Simulation summary

SiGe (R-3m), (11-20) surface, 4.0 Å film, hydrogen-capped
functional: DFT-PBEsol
remark: doubtful: it includes the strain energy of another functional's geometry
γ (relative to bulk and molecular H<sub>2</sub>): 0.244 J/m²

tetragonal perovskite strontium stannate
functional: DFT-PBE
V/N: 14 A^3/atom
observed: SrSnO3 (Pnma): volume = 13.07 Å³/atom (diffraction)

Y<sub>4</sub>AsO<sub>4</sub>Cl (P2/m), neutral yttrium-site vacancy (site 2 of 2), 30-atom cell, from the pure elements
functional: DFT-r2SCAN
remark: doubtful: it includes the strain energy of another functional's geometry
formation enthalpy: 6.8 eV

β-gallium oxide(100) surface, 17.9 Å film
functional: CHGNet 0.3.0 (machine-learned potential)
surface energy σ: 0.3 J/m²

Ru<sub>2</sub>PAs(010) surface (Pmc2<sub>1</sub>), 6.5 Å film
functional: DFT-PBE
surface energy σ: 1.9 J/m²

orthorhombic tridymite (silica) (C222<sub>1</sub>), neutral silicon-site vacancy, 36-atom cell, O-rich
functional: MACE-MPA-0 (machine-learned potential)
formation enthalpy: 6.8 eV

WGeSn (C2/m)
functional: DFT-r2SCAN
remark: doubtful: it includes the strain energy of another functional's geometry
formation energy: 0.3 eV per atom

4H-tin disulfide, ultrathin sheet, 3 layers
functional: PBEsol+D3(BJ)
electron affinity χ: 5.4 eV
observed: SnS2 (P-3m1): electron affinity = 4.16 eV (single crystal, 300 K, slight surface contamination, possible band bending, XPS and IPES)

TiB (titanium monoboride) (Pnma), (010) slab, 4.6 Å film
functional: DFT-PBE
remark: doubtful: it includes the strain energy of another functional's geometry
surface energy σ: 3.1 J/m²

Cd3SSeTe (Imm2), (100) surface plane, 4.4 Å slab
functional: DFT-PBEsol
E<sub>vac</sub> − E<sub>VBM</sub>: 5.4 eV

FeSb2 (Pnnm)
functional: DFT-PBEsol
remark: doubtful
electronic density of states near the Fermi level (within about 0.2 eV): 0.456 states/eV per atom

NbSiC2 (R3m), In substituting for Si, 1 in 7
functional: DFT-PBE
electronic density of states near the Fermi level (within about 0.4 eV): 0.365 states/eV per atom

Mg2ZnO3 (Immm), (010) surface, 8.5 Å film
functional: PBE0@PBE
calculated direct band gap: 4.811 eV

h-TiAl<sub>2</sub>(010) surface, 12.1 Å film
functional: WC
WF: 4.3 eV

manganese iron telluride (MnFeTe<sub>2</sub>) (P-3m1), (10-10) slab, 3.5 Å film
functional: DFT (LDA)
net spin moment: 1.4 μB per atom

ScNbN<sub>2</sub>Br<sub>2</sub> (Pmm2), ultrathin sheet, 1 layer
functional: DFT-HSE06
calculated direct band gap: 1.790 eV

RuNi2Si6 (I4/mmm), (100) surface, 3.9 Å film
functional: DFT-r2SCAN
electronic density of states near the Fermi level (within about 0.2 eV): 0.402 states/eV per atom

gallium aluminum antimonide (GaAlSb<sub>2</sub>) (P3m1), neutral antimony antisite on the gallium site, 36-atom cell
functional: DFT-PBEsol
average outward relaxation of the first-neighbor shell around the defect: 0.252 Å
greatest distance moved by any host atom: 0.265 Å

SiSe<sub>2</sub> (silicon diselenide) (Ibam)
functional: PBE+D3(BJ)
lattice parameter a: 5.855 Å
b-axis lattice constant: 9.481 Å
c: 5.838 Å
observed: a = 5.76, b = 6.03, c = 9.76 Å (diffraction, on the paper's own axes)

NbWTe4 (P-6m2), neutral V_W, 24-atom supercell, elemental reference states
functional: rev-vdW-DF2
formation enthalpy: 2.2 eV

YSc5N6 (C2/m)
functional: DFT (LDA)
softest optical mode frequency at q = 0 (negative if unstable): 172.2 cm⁻¹

Rb<sub>4</sub>HCl<sub>3</sub>(110) surface (P4/mmm), 6.5 Å film
functional: DFT-PBEsol
E<sub>vac</sub> − E<sub>VBM</sub>: 4.0 eV

Si<sub>2</sub>CGe(11-20) surface (R3m), 3.6 Å film
functional: revPBE+D3(BJ)
E<sub>vac</sub> − E<sub>VBM</sub>: 5.1 eV

L10 NiPd(110) surface (P4/mmm), 11.5 Å film
functional: DFT-PBE
average nearest-neighbor distance ⟨d<sub>NN</sub>⟩: 2.586 Å
film thickness (nucleus to nucleus): 9.662 Å
minimum interatomic distance: 2.525 Å